Computed values

PBE+U run on Sr3TlMnO6 (C2/c) finished: largest spin moment on one atom = 3.840 μB
GFN1-xTB (tight binding) run on hafnium titanium oxide (HfTi3O8) (Immm), uniaxial strain ε = -0.75% along [010] finished: volume = 10 Å³ per atom
MACE-MPA-0 (machine-learned potential) run on HfZr2CN2 (P3m1) finished: elastic constant C44 = 177.3 GPa
DFT-LDA run on FeCoSi4 (R-3m), +1.2% biaxial strain in the (0001) plane finished: density of states within about 0.2 eV of the Fermi level = 0.586 states/eV per atom
MACE-MPA-0 (machine-learned potential) run on indium aluminum nitride (In2AlN3) (P6_3mc) finished: lowest optical phonon at the zone centre (negative if imaginary) = 53.86 cm⁻¹
rev-vdW-DF2 run on PCl3 (P6_3) (remark: without LO-TO splitting) finished: top optical phonon = 474 cm⁻¹
PET-OMat-S (machine-learned potential) run on GeTe (F-43m) finished: energy of formation = 0.2 eV per atom [measured: GeTe (R3m): formation enthalpy -49.5 kJ/mol (powder, 298 K)]
PBE+D3(BJ) run on Sn5S3Se7 (Cm) finished: energy of formation = -0.4 eV per atom
rSCAN run on T2-MgAl2C2 (P-3m1) finished: calculated band gap = 2.1 eV
GW (G0W0@PBEsol) run on GeSiS2Se2 (C2), +1% uniaxial strain along [001], other dimensions held finished: calculated band gap = 2.8 eV
GGA-PBEsol run on SnGe2Si3N8 (Pm) finished: calculated smallest direct gap = 2.542 eV
GGA-PBE run on magnesium zinc oxide (MgZn5O6) (P31m), -2.25% biaxial strain parallel to (0001) finished: mean electron mass = 0.19 electron masses
PET-OMAD-S (machine-learned potential) run on Mg7SeTe6 (R-3m) finished: elastic constant C44 = 35.12 GPa, Poisson's ratio (Hill average) = 0.243, longitudinal speed of sound in a polycrystal = 4.340 km/s, transverse speed of sound in a polycrystal = 2.528 km/s, elastic Debye temperature = 285.9 K
r²SCAN run on beta-Ti finished: volume = 17 Å³ per atom [measured: volume 17.68 Å³/atom (298 K, diffraction)]
HSE run on BiInO2S (I4mm) finished: calculated smallest direct gap = 1.990 eV
GGA-PBEsol run on BaSrHfTiO6 (Pmmm) finished: energy of formation = -3.4 eV per atom
GGA-PBEsol run on scandium yttrium aluminum oxide (ScYAl2O6) (P-3m1), +0.8% biaxial strain parallel to (11-20) finished: lattice constant a = 3.344 Å, lattice constant c = 11.54 Å, density = 4.250 g/cm³, mean distance to the nearest neighbour = 1.929 Å, shortest distance from O to its first shell of neighbours = 1.844 Å, longest distance from O to its first shell of neighbours = 1.931 Å
RPBE run on barium strontium oxide (BaSr2O3) (P-3m1), uniaxial strain ε = -1% along [0001] finished: lowest optical phonon at the zone centre (negative if imaginary) = 66.13 cm⁻¹
rigid-ion Morse (force field) run on Ba3ZrTi2O9 (Amm2), +1% biaxial strain in the (100) plane (remark: doubtful) finished: energy relative to the unstrained cell = 2.408 meV/atom, mean in-plane stress, positive in tension = 2.795 GPa
PET-OMat-S (machine-learned potential) run on platinum iridium germanide (PtIr3Ge4) (Pm) finished: shear modulus (Hill average) = 68.61 GPa, Young's modulus (Hill average) = 180.6 GPa
GW (G0W0@PBE) run on scandium copper gallium oxide (ScCu2GaO4) (P-3m1), using the ScCu2InO4 cell parameters finished: calculated band gap = 1.8 eV
DFT-LDA run on Pt-Al compound Pt3Al4 (C2/m) finished: density of states within about 0.2 eV of the Fermi level = 0.213 states/eV per atom
DFT-LDA run on rock-salt InN, relaxed from the rocksalt structure finished: energy relative to the zinc blende structure = 129.8 meV/atom
GGA-PBE run on copper indium gallium oxide (Cu2InGaO4) (P-3m1), +2.4% biaxial strain parallel to (10-10), zero out-of-plane strain (remark: without LO-TO splitting) finished: top optical phonon = 625 cm⁻¹
GGA-PBE run on Al2GaNP2 (P3m1), at 3 GPa finished: lowest optical phonon at the zone centre (negative if imaginary) = 82.49 cm⁻¹
GGA-PBE run on chalcopyrite LiInSe2 finished: shear modulus (Hill average) = 13.84 GPa, Young's modulus (Hill average) = 36.09 GPa, elastic constant C11 = 39.98 GPa, elastic constant C12 = 22.93 GPa, elastic constant C13 = 26.54 GPa
WC run on barium lanthanum ruthenium oxide (Ba2LaRuO6) (P-1) finished: net moment = 0.3 μB per atom
DFT-LDA run on TiSn3O6 (P4/mmm), on the lattice of TiPb3O6 finished: hole mass (harmonic mean over directions) = 0.373 m_e
r2SCAN+rVV10 run on tungsten molybdenum rhenium selenide (W2MoReSe8) (P3m1), external pressure of 4 GPa finished: calculated band gap = 0.0 eV
SevenNet-l3i5 (machine-learned potential) run on TeMoO6 (P4mm), using the WMoO6 cell parameters (remark: without LO-TO splitting) finished: top optical phonon = 840 cm⁻¹
GGA-PBE run on AuSbTe2 (R3m), -1.5% biaxial strain in the (0001) plane finished: volume = 28 Å³ per atom
PET-OMat-S (machine-learned potential) run on Hf4CP4 (I4/mmm) finished: energy of formation = -0.6 eV per atom